First-principles data

CaGa$_{2}$Se$_{2}$Te$_{2}$ (Cccm, #66); r2SCAN; average volume per atom: 28.9 Å3/atom
CoNi$_{3}$Al$_{4}$ (P4/mmm, #123); rVV10; average volume per atom: 12.1 Å3/atom
β-PbO (Pbcm), +1% uniaxial strain along [010]; rev-vdW-DF2; average volume per atom: 19.8 Å3/atom [experiment: unstrained PbO (Pbcm): volume = 19.08 Å³/atom (diffraction)]
ZnNiN (P4/mmm); r2SCAN; average volume per atom: 11.0 Å3/atom
BaPb$_{3}$O$_{4}$ (Cmmm, #65); vdW-DF2; average volume per atom: 20.7 Å3/atom
Sb$_{2}$S$_{2}$Se (R$\bar{3}$m, #166); rev-vdW-DF2; average volume per atom: 25.2 Å3/atom
CaLiGa3 (I-4m2); PET-MAD-S 1.6 (machine-learned potential); average volume per atom: 19.4 Å3/atom
TaPd6Zn (P4/mmm), at 3 GPa; HSE12s; average volume per atom: 14.6 Å3/atom
VMo$_{5}$ (Cmmm, #65); r2SCAN; average volume per atom: 15.2 Å3/atom
TiPt$_{5}$P (P4/mmm, #123); PET-OMat-S (machine-learned potential); average volume per atom: 15.5 Å3/atom
ZrTiPd$_{2}$Cu$_{2}$Al$_{2}$ (P$\bar{4}$m2, #115), [001] axis strained uniaxially by +2.25%; PBEsol; average volume per atom: 14.9 Å3/atom
Mn$_{2}$CoS$_{2}$O$_{4}$ (Cm, #8), [010] axis strained uniaxially by -0.8%; r2SCAN+rVV10; average volume per atom: 12.9 Å3/atom
PbTaO$_{3}$ (Pm$\bar{3}$m, #221); r2SCAN; average volume per atom: 13.4 Å3/atom
Sr$_{2}$Ti$_{2}$Bi$_{2}$OF$_{2}$ (I4/mmm, #139); PBEsol; average volume per atom: 19.8 Å3/atom
In$_{3}$GaPAs$_{3}$ (P3m1, #156), biaxially strained by +0.75% in the (0001) plane; PBEsol; average volume per atom: 26.4 Å3/atom
AuInS$_{2}$ (P4$_{2}$/m, #84); PET-OMat-S (machine-learned potential); average volume per atom: 34.6 Å3/atom
Sc$_{2}$InGaN$_{4}$ (Ima2, #46); PET-MAD-S 1.6+D3(BJ) (machine-learned potential); average volume per atom: 13.8 Å3/atom
ordered GaTe$_{0.5}$S$_{0.5}$ (R3m, #160); PBEsol+D3; average volume per atom: 25.3 Å3/atom
tin(II) chloride (P6$_{3}$mc, #186); r2SCAN+rVV10; average volume per atom: 29.2 Å3/atom [experiment: SnCl2 (Pnma): volume = 26.49 Å³/atom (diffraction)]
Cu4Hg2SnGeSe8 (Amm2); PBEsol; average volume per atom: 23.5 Å3/atom
Ta$_{5}$W$_{3}$ (R32, #155); r2SCAN; average volume per atom: 17.6 Å3/atom
TaTiCo$_{2}$ (P4/mmm, #123); EAM (force field); average volume per atom: 14.1 Å3/atom
Ni$_{4}$AgPdSn$_{8}$ (C2/m, #12), biaxially strained by -3% in the (001) plane; HISS; average volume per atom: 18.4 Å3/atom
BaCaZr$_{2}$O$_{6}$ (P4/mmm, #123); PBEsol; average volume per atom: 14.2 Å3/atom
LiCuSe (P6$_{3}$/mmc, #194); PBEsol; average volume per atom: 16.3 Å3/atom
Cs4RbAuO2Se (P4/mmm); HSE06; average volume per atom: 36.9 Å3/atom
Mo4Cr3WMn4In4 (P-43m); r2SCAN (remark: doubtful); average volume per atom: 16.5 Å3/atom
SrRh$_{2}$SiGe (P4/nmm, #129); r2SCAN; average volume per atom: 18.1 Å3/atom
MgGa$_{2}$SiN$_{4}$ (I$\bar{4}$2m, #121); r2SCAN; average volume per atom: 11.0 Å3/atom
RbKC$_{2}$O$_{2}$ (Cmcm, #63), [010] axis strained uniaxially by -1.5%; r2SCAN; average volume per atom: 17.3 Å3/atom
molybdenum mononitride (P6$_{3}$/mmc, #194), biaxially strained by -1% in the (11$\bar{2}$0) plane; PBEsol; average volume per atom: 9.7 Å3/atom [experiment: unstrained MoN (P63mc): volume = 10.01 Å³/atom (diffraction)]
V3Ga3Al2 (Pmmm); PBEsol; average volume per atom: 14.0 Å3/atom